DFT results

Crystal & Symmetry & Case & Theory & Remark & Result & experiment \\
\hline
ScFe4Ga4Al4 & I4/mmm, no. 139 & neutral point defect Fe_Ga, 26 atoms/cell & HISS & - & electronic density of states near the Fermi level (within about 0.4 eV) 0.260 states/eV per atom; spin polarization around the Fermi energy -20.12 %; cell spin magnetic moment 22.29 μ_B; maximum spin magnetic moment on a single atom 3.089 μ_B & - \\
ZrFeCoIn & F-43m, no. 216 & point defect Ta_Zr, dopant: Ta, 12.5% & DFT (PBEsol) & doubtful: the average over energy may be far from the value at the Fermi level itself, and can even change the other way & electronic density of states near the Fermi level (within about 0.4 eV) 0.704 states/eV per atom & - \\
Hf4SiC2 & P21/m, no. 11 & point defect Ge_C, substituted fraction x = 1/8 & DFT (LDA) & - & electronic density of states near the Fermi level (within about 0.4 eV) 0.431 states/eV per atom & - \\
TaMn2Fe2Cd & C2, no. 5 & - & DFT (PBEsol) & - & electronic density of states near the Fermi level (within about 0.4 eV) 0.957 states/eV per atom; spin polarization around the Fermi energy 22.49 %; maximum spin magnetic moment on a single atom 1.446 μ_B; formation energy referenced to the F-43m phases of TaFe4Cd and TaMn4Cd 7.433 meV per atom & - \\
Nb2Mo2AlC3 & P63/mmc, no. 194 & point defect Cd_Al, dopant: Cd, 25% & optB88-vdW & - & electronic density of states near the Fermi level (within about 0.4 eV) 0.436 states/eV per atom & - \\
SrCu2SnSb2 & P-3m1, no. 164 & point defect Ge_Sb, substituted fraction x = 1/8 & DFT (r2SCAN) & - & electronic density of states near the Fermi level (within about 0.4 eV) 0.226 states/eV per atom & - \\
Mo3VS5Se3 & Pm, no. 6 & neutral point defect Vac_Se (site 1 of 3), 24 atoms/cell & r2SCAN+D3(BJ) & - & electronic density of states near the Fermi level (within about 0.4 eV) 0.345 states/eV per atom & - \\
NpIrSn & P-62m, no. 189 & point defect Si_Sn, substituted fraction x = 1/9 & PBEsol+SOC & - & electronic density of states near the Fermi level (within about 0.4 eV) 1.784 states/eV per atom; cell spin magnetic moment 26.11 μ_B; maximum spin magnetic moment on a single atom 3.015 μ_B; largest magnitude of the atomic orbital moment μ_L 2.990 μ_B & - \\
TiCoGe & P31m & Si substituting for Ge (next to 6 Co and 3 Ti), 1 in 9 & DFT (PBEsol) & - & electronic density of states near the Fermi level (within about 0.4 eV) 0.787 states/eV per atom; spin polarization around the Fermi energy 1.82 %; cell spin magnetic moment 0.883 μ_B; maximum spin magnetic moment on a single atom 0.124 μ_B & - \\
Be3CuSe2Te2 & C2, no. 5 & - & DFT (PBEsol) & - & electronic density of states near the Fermi level (within about 0.4 eV) 0.448 states/eV per atom; formation energy referenced to the I-42d phases of Be2SeTe and Cu2SeTe 42.00 meV per atom & - \\
D019 Fe3Ga & - & - & optPBE-vdW & - & electronic density of states near the Fermi level (within about 0.4 eV) 0.821 states/eV per atom; spin polarization around the Fermi energy -18.10 %; maximum spin magnetic moment on a single atom 2.229 μ_B & Fe3Ga (Fm-3m): ordered moment = 1.7 μB (for Fe) \\
Au15AgIn4 & P4/mmm & neutral In vacancy (site 2 of 2), 40-atom cell & BEEF-vdW & - & electronic density of states near the Fermi level (within about 0.4 eV) 0.331 states/eV per atom & - \\
ScRh4Ga3 & R-3m, no. 166 & neutral point defect V_Ga (14-fold site), 32 atoms/cell & hybrid DFT (HSE06) & - & electronic density of states near the Fermi level (within about 0.4 eV) 0.169 states/eV per atom & - \\
ordered SnSi2.5Ge1.5C2 & P1, no. 1 & neutral point defect V_C (site 4 of 4), 28 atoms/cell & hybrid DFT (HSE06) & - & electronic density of states near the Fermi level (within about 0.4 eV) 0.139 states/eV per atom & - \\
Nb2Pd4InGa & Pmmm & Zn substituting for Pd, 1 in 16 & AM05 & - & electronic density of states near the Fermi level (within about 0.4 eV) 0.655 states/eV per atom & - \\
SrRhAl4Si2 & P4/mmm, no. 123 & - & hybrid DFT (HSE06) & - & electronic density of states near the Fermi level (within about 0.4 eV) 0.178 states/eV per atom & - \\
In8P7As & Pmmm & neutral As-on-In antisite (site 3 of 4), 32-atom cell & r2SCAN+D3(BJ) & - & electronic density of states near the Fermi level (within about 0.4 eV) 0.402 states/eV per atom & - \\
CoPd6Zn & P4/mmm & - & DFT (PBEsol) & - & electronic density of states near the Fermi level (within about 0.4 eV) 1.109 states/eV per atom; spin polarization around the Fermi energy -32.56 %; maximum spin magnetic moment on a single atom 2.061 μ_B & - \\
Pt5Ag6 & Cm, no. 8 & point defect Au_Pt (next to 8 Ag and 4 Pt), substituted fraction x = 1/15 & SG4 & - & electronic density of states near the Fermi level (within about 0.4 eV) 0.546 states/eV per atom & - \\
La2PdCu3As4 & P-4m2, no. 115 & point defect Y_La, substituted fraction x = 1/8 & hybrid DFT (HSE06) & - & electronic density of states near the Fermi level (within about 0.4 eV) 0.173 states/eV per atom & - \\
ZnIn2 & Fm-3m, no. 225 & neutral point defect Zn_In, 24 atoms/cell & DFT (PBEsol) & doubtful & electronic density of states near the Fermi level (within about 0.4 eV) 0.344 states/eV per atom & - \\
Ti2V2C3N & R-3m & - & hybrid DFT (HSE06) & - & electronic density of states near the Fermi level (within about 0.4 eV) 0.345 states/eV per atom & - \\
ordered Mo0.5W2.5Nb & Cmcm, no. 63 & - & DFT (PBEsol) & - & electronic density of states near the Fermi level (within about 0.4 eV) 0.438 states/eV per atom & - \\
Ba2P & Cmce, no. 64 & point defect Sr_Ba, substituted fraction x = 1/16 & HSE12 & doubtful: the cells may differ in a second way, such as a distortion that only some of them made, so their differences needn't come from the stated change & electronic density of states near the Fermi level (within about 0.4 eV) 0.377 states/eV per atom & - \\